Q: What does DD-r2SCANH give for huanzalaite (WMgO4) ((001) in-plane biaxial strain of +1.6%)?
A: The computed E_g (direct) is 5.913 eV.
Experimentally, unstrained WMgO4 (wolframite, monoclinic, P2/c) has a band gap of 4.06 eV.

Task: estimate the B3LYP result for rhombohedral PbSrTe2 (R-3m) (at the lattice parameters of SrCaTe2).
Answer: computed E_g (direct) 2.589 eV

Q: What does rev-vdW-DF2 give for ZrSn3S4Se4 (P3m1)?
A: The computed E_g (direct) is 0.407 eV.

Task: estimate the B3PW91 result for trigonal BiNb2Cs3O9 (P-3m1).
Answer: computed E_g (direct) 2.034 eV

Task: estimate the HISS+SOC result for trigonal RhBaO6I (P312).
Answer: computed E_g (direct) 4.452 eV

Task: estimate the GLLB-SC result for trigonal Ca2BaP2 (P-3m1).
Answer: computed E_g (direct) 3.301 eV

Task: estimate the r2SCAN+D3(BJ) result for monoclinic HfS3 (P21/m) (+4.5% [010] uniaxial strain).
Answer: computed E_g (direct) 1.609 eV
As measured, HfS3 (monoclinic ZrSe3-type, P21/m) has a smallest direct gap of 2.3 eV (nanostructure, UV-vis-NIR absorption).

Q: What does DD-PBE0 give for tetragonal CdBeO2 (I-42d) (-1% [100] uniaxial strain)?
A: The computed E_g (direct) is 3.330 eV.

Task: estimate the DFT-HSE06 result for rhombohedral NbLi3SeTe3 (R3m).
Answer: computed E_g (direct) 1.008 eV

Task: estimate the DFT-HSE06 result for cubic InCu4La (F-43m) ((001) in-plane biaxial strain of +1%).
Answer: computed E_g (direct) 0.588 eV, strain energy per atom 1.236 meV per atom and average of the two in-plane principal stresses (tension taken as positive) 1.146 GPa

Q: What does DFT-r2SCAN give for monoclinic CdAg2SiSeTe3 (Cm) (-3.6% biaxial strain in (100), no Poisson relaxation)?
A: The computed E_g (direct) is 0.898 eV.

Q: What does HISS give for CSe2 (Cmce) (at 1.5 GPa)?
A: The computed E_g (direct) is 2.832 eV.

Task: estimate the DFT-HSE06 result for cubic SnZnCs2Cl6 (Fm-3m).
Answer: computed E_g (direct) 3.509 eV

Q: What does DFT-HSE06 give for monoclinic Mg3PBrI2 (Pm)?
A: The computed E_g (direct) is 3.081 eV.

Q: What does DFT-PBEsol give for hexagonal ordered Mg0.5Zn0.5O (P-6m2)?
A: The computed E_g (direct) is 1.958 eV.
As measured, Mg0.5Zn0.5O (alloy, P63mc) has a band gap of 4.5 eV (film).

Q: What does HSEsol give for tetragonal TiSi4C5 (I-4)?
A: The computed E_g (direct) is 2.680 eV.

Q: What does DFT-HSE06 give for orthorhombic Mg2SiO4 (Cmc21) ((001) in-plane biaxial strain of +1.2%)?
A: The computed E_g (direct) is 6.571 eV.
In experiments on unstrained Mg2SiO4 (forsterite, Pnma), the band gap is 8.7 eV (300 K, normal-incidence specular reflectance).

Q: What does DFT-HSE06 give for alpha-Ga2O3 (R-3c) (-3.6% biaxial strain in the (10-10) plane, other dimensions held)?
A: The computed E_g (direct) is 5.681 eV.
Measurements on unstrained Ga2O3 (corundum, R-3c) find a smallest direct gap of 5.32 eV.

Task: estimate the DFT-HSE06 result for γ-Ge3N4 (-2% [001] uniaxial strain).
Answer: computed E_g (direct) 3.315 eV, strain energy per atom 3.902 meV per atom and uniaxial normal stress (compression negative) -6.336 GPa

Q: What does PBEsol+U give for rhombohedral In2Zn2MgO6 (R3m)?
A: The computed E_g (direct) is 1.447 eV.

Q: What does B3PW91 give for tetragonal SnHgCuAgS4 (I-4)?
A: The computed E_g (direct) is 1.112 eV.

Q: What does PBE0 give for rhombohedral InZn3YO6 (R3m) (at the lattice parameters of ScZn3InO6)?
A: The computed E_g (direct) is 2.725 eV.

Q: What does DFT-HSE06 give for Cs5AuO2Se (P4/mmm)?
A: The computed E_g (direct) is 2.343 eV.

Q: What does HISS give for cuprite Cu2O (under 2 GPa)?
A: The computed E_g (direct) is 2.845 eV.
In the lab, Cu2O (cuprite, Pn-3m) at ambient pressure shows a band gap of 2.17 eV.

Task: estimate the DFT-HSE06 result for α-PbO2-type GeO2 (Pbcn) (+4.5% shear strain between [010] and [100]).
Answer: computed E_g (direct) 3.997 eV
As measured, unstrained GeO2 (rutile, P42/mnm) has a band gap of 4.68 eV (10 K, optical absorption).

Task: estimate the r2SCAN0 result for trigonal SrSbBiO6 (P312).
Answer: computed E_g (direct) 4.425 eV

Q: What does GW (G0W0@HSE06) give for orthorhombic ordered Sn0.125Si0.875 (Pmm2)?
A: The computed E_g (direct) is 1.101 eV.

Q: What does DFT-HSE06 give for rhombohedral AlLuO3 (R32) (at the lattice parameters of GaAlO3)?
A: The computed E_g (direct) is 7.155 eV.

Q: What does DFT-PBEsol give for trigonal AgYSeS (P3m1)?
A: The computed E_g (direct) is 1.554 eV.

Q: What does PBEsol+D3 give for monoclinic Al2Te3 (Cc) (under 1.5 GPa)?
A: The computed E_g (direct) is 1.444 eV.
Experiment gives Al2Te3 (hexagonal, P63mc) at ambient pressure a band gap of 2.3 eV.

Q: What does r2SCAN0 give for ZnCdSn2P2As2 (C2)?
A: The computed E_g (direct) is 1.667 eV.

Task: estimate the DFT-HSE06 result for rhombohedral SrCO3 (R3m) (+2% strain along [1-100], no Poisson relaxation).
Answer: computed E_g (direct) 6.441 eV, strain energy per atom 2.188 meV per atom and uniaxial normal stress (compression negative) 2.575 GPa